Computed values

rVV10 gives WSSe (space group P-6m2) a heat of formation of -0.7 eV per atom. GFN1-xTB (tight binding) gives GaB₃N₂P₂ (space group No. 44) ((010) biaxial strain, ε = +0.8%) an atomic volume of 14 Å3/atom. rigid-ion Morse (force field) gives cubic BaTiO₃ (at 4 GPa) an atomic volume of 13 Å3/atom. In experiments on BaTiO3 (Pm-3m) at ambient pressure, the volume is 12.87 Å³/atom (diffraction). WC gives WMoSe₆ (space group No. 99) an atomic volume of 33 Å3/atom.